First-principles data

crystal, space group, case, theory, result, measured
PtS2, No. 164, -, PBE+D3(BJ), mean atomic volume 17.3 Å³/atom, volume = 18.26 Å³/atom (diffraction)
AlBAsSb, No. 160, (0001) in-plane biaxial strain of -0.75%, PBE+D3(BJ), D(E) averaged from about 0.2 eV below to about 0.2 eV above EF 0.214 states/eV per atom; Fermi-surface average of vF 4.347 10⁵ m/s; ΔE vs. the undeformed cell 0.721 meV/atom; average in-plane stress (σxx + σyy)/2 (tensile > 0) -0.612 GPa, -